* ZrTa2NiSi4 (Pmm2), at 3 GPa: DFT-HSE06 calculated band gap 0.00 eV
* MgSb2O6 (P-42_1m): B1WC calculated band gap 1.60 eV; vs experiment: MgSb2O6 (P42/mnm): band gap = 4.05 eV (powder, UV-vis diffuse reflectance)
* AsOFCl2 (P2_1/c): MN12-SX calculated band gap 5.12 eV
* GeF4 (I-43m), at 2 GPa: DD-r2SCANH calculated band gap 12.14 eV